When Ag2GeTe3 (phase not stated) is measured, the band gap is 0.25 eV (thermal gap, transport). At the r2SCAN level, Ag2GeTe3 in Cc (no spin) shows a computed energy band gap of 0.12 eV. According to HSE06, WO(SO$_{4}$)$_{2}$ in P2$_{1}$/c has a computed energy band gap of 5.46 eV. At the r2SCAN+rVV10 level, CaHfN$_{2}$ in R$\bar{3}$m shows a computed energy band gap of 0.83 eV. At the DD-r2SCANH with spin-orbit coupling level, TlSb(PO$_{4}$)$_{2}$ in P$\bar{3}$ shows a computed energy band gap of 5.84 eV. According to HSE06, RbBa2Sb5 in Cmc21 has a computed energy band gap of 0.65 eV. According to HSE06 with spin-orbit coupling, LiBaAs in P$\bar{6}$m2 has a computed energy band gap of 1.20 eV. At the r2SCANh level, Ba8Nb15AsO48 in Cm shows a computed energy band gap of 3.54 eV. At the HSE06 level, SrCa$_{2}$CdO$_{4}$ in Cmmm shows a computed energy band gap of 4.10 eV. At the HSE06 level, lithium disilicate (Li$_{2}$Si$_{2}$O$_{5}$) in Ccc2 shows a computed energy band gap of 7.13 eV. At the HSE06 level, langasite-type La$_{3}$Ga$_{5}$ZrO$_{14}$ shows a computed energy band gap of 5.59 eV. According to r2SCAN, Mg$_{3}$IrO$_{6}$ in R$\bar{3}$ has a computed energy band gap of 0.79 eV. At the r2SCAN level, FeCo5 in Cmmm shows a computed energy band gap of 0.00 eV. According to an optimally tuned hybrid with spin-orbit coupling, CdGe$_{2}$O$_{5}$ in P$\bar{1}$ has a computed energy band gap of 4.40 eV. At the HSE06 level, CaPdTeO6 in P-31c shows a computed energy band gap of 3.60 eV. Experimentally, Al4C3 (R-3m) has a band gap of 2.3 eV (single crystal, optical absorption). According to revTPSS, rhombohedral aluminium carbide has a computed energy band gap of 1.23 eV. At the r2SCAN level, Y$_{2}$NbC$_{2}$ in C2/c shows a computed energy band gap of 0.00 eV.